{"compound": "FeSi", "space_group": "Pm-3m", "system": "-1.5% uniaxial strain along [001]", "method": "N12", "V/N [Å^3/atom]": 10.4}
{"compound": "trigonal VNbHfTe6", "space_group": "P3m1", "method": "rev-vdW-DF2", "V/N [Å^3/atom]": 26.9}
{"compound": "rhombohedral BiSnAu", "space_group": "R-3m", "method": "rVV10", "V/N [Å^3/atom]": 28.8}
{"compound": "monoclinic K3BSb2", "space_group": "C2/c", "method": "DFT (PBEsol)", "V/N [Å^3/atom]": 35.8}
{"compound": "cubic Cu2LaMg", "space_group": "Fm-3m", "method": "r2SCAN meta-GGA", "V/N [Å^3/atom]": 20.3}
{"compound": "La2Pt2O7", "space_group": "Fd-3m", "method": "PET-MAD-S 1.6 (machine-learned potential)", "V/N [Å^3/atom]": 13.3}
{"compound": "shandite-type In2Ni3Se2", "method": "DFT (PBEsol)", "V/N [Å^3/atom]": 16.6}
{"compound": "tetragonal CuAg", "space_group": "P4/mmm", "system": "-1% uniaxial strain along [100]", "method": "BEEF-vdW", "V/N [Å^3/atom]": 15.5}
{"compound": "monoclinic La5P4Sb", "space_group": "C2/m", "system": "+1% biaxial strain in the (001) plane", "method": "DFT (PBEsol)", "V/N [Å^3/atom]": 28.3}
{"compound": "trigonal BeCd5SSe5", "space_group": "P3m1", "method": "DFT (PBEsol)", "V/N [Å^3/atom]": 25.9}
{"compound": "PbGe3C2", "space_group": "P3m1", "system": "-0.75% biaxial strain in the (11-20) plane", "method": "DFT (PBEsol)", "V/N [Å^3/atom]": 17.5}
{"compound": "tetragonal Al4Ga2P3Sb3", "space_group": "P-4m2", "system": "-2.4% biaxial strain in the (001) plane", "method": "DFT (PBEsol)", "V/N [Å^3/atom]": 23.8}
{"compound": "orthorhombic Zn6SSe2Te3", "space_group": "Aem2", "method": "r2SCAN meta-GGA", "V/N [Å^3/atom]": 25.0}
{"compound": "Pb3Sn2CdTe6", "space_group": "C2/m", "system": "at 1.5 GPa", "method": "SOGGA11", "V/N [Å^3/atom]": 30.6}
{"compound": "hexagonal Ga2PdPtTi2", "space_group": "P-6m2", "method": "DFT (PBEsol)", "V/N [Å^3/atom]": 14.9}
{"compound": "rhombohedral InRu4Nb3", "space_group": "R-3m", "system": "+0.75% biaxial strain in the (0001) plane", "method": "DFT (PBEsol)", "V/N [Å^3/atom]": 15.7}
{"compound": "triclinic C10H8Br2F2Sb2Pt", "space_group": "P-1", "system": "-1% biaxial strain in the (100) plane", "method": "rVV10", "V/N [Å^3/atom]": 13.4}
{"compound": "hexagonal Ni2ZrGe", "space_group": "P63/mmc", "method": "DFT (PBEsol)", "V/N [Å^3/atom]": 14.0}
{"compound": "TiVMo2N4", "space_group": "P3m1", "method": "DFT (PBEsol)", "V/N [Å^3/atom]": 9.4}
{"compound": "hexagonal close-packed Ni", "system": "-1.5% uniaxial strain along [0001]", "method": "DFT (PBEsol)", "V/N [Å^3/atom]": 10.3, "experiment": "unstrained Ni (Fm-3m): volume = 10.94 Å³/atom (diffraction)"}
{"compound": "tetragonal Zr4HfN5", "space_group": "I4/mmm", "system": "+2.4% biaxial strain in the (001) plane", "method": "DFT (PBEsol)", "V/N [Å^3/atom]": 12.2}
{"compound": "trigonal Sc4Sb2GeP", "space_group": "P-3m1", "method": "MACE-MPA-0 (machine-learned potential)", "V/N [Å^3/atom]": 22.4}
{"compound": "monoclinic RuV10", "space_group": "C2/m", "method": "MACE-MPA-0 (machine-learned potential)", "V/N [Å^3/atom]": 13.4}
{"compound": "orthorhombic BiTiZr2", "space_group": "Cmcm", "system": "-1.5% uniaxial strain along [001]", "method": "DFT (PBEsol)", "V/N [Å^3/atom]": 21.7}
{"compound": "hexagonal Ga2Se3", "space_group": "P61", "system": "+0.5% biaxial strain in the (10-10) plane", "method": "HSE06 hybrid DFT", "V/N [Å^3/atom]": 25.7, "experiment": "unstrained Ga2Se3 (Cc): volume = 24.56 Å³/atom (diffraction)"}
{"compound": "monoclinic ZrSi2GeO8", "space_group": "Cm", "method": "r2SCAN meta-GGA", "V/N [Å^3/atom]": 10.4}
{"compound": "tetragonal Co4SrBaP8", "space_group": "P4/mmm", "system": "+1% biaxial strain in the (001) plane", "method": "r2SCAN meta-GGA", "V/N [Å^3/atom]": 17.0}
{"compound": "orthorhombic BiGaPt2Hf2", "space_group": "Pmn21", "method": "PET-OMat-S (machine-learned potential)", "V/N [Å^3/atom]": 21.5}
{"compound": "PdTeSe", "space_group": "Pmn21", "method": "DFT-LDA", "V/N [Å^3/atom]": 22.1}
{"compound": "Mg2Cd2S2TeSe", "space_group": "P4/mmm", "method": "DFT (PBEsol)", "V/N [Å^3/atom]": 21.6}
{"compound": "monoclinic Sc6S2Se2Te5", "space_group": "C2/m", "system": "at 1.5 GPa", "method": "r2SCAN+D3(BJ)", "V/N [Å^3/atom]": 26.0}
{"compound": "GePb2C2Sn", "space_group": "I-4m2", "method": "HISS", "V/N [Å^3/atom]": 21.5}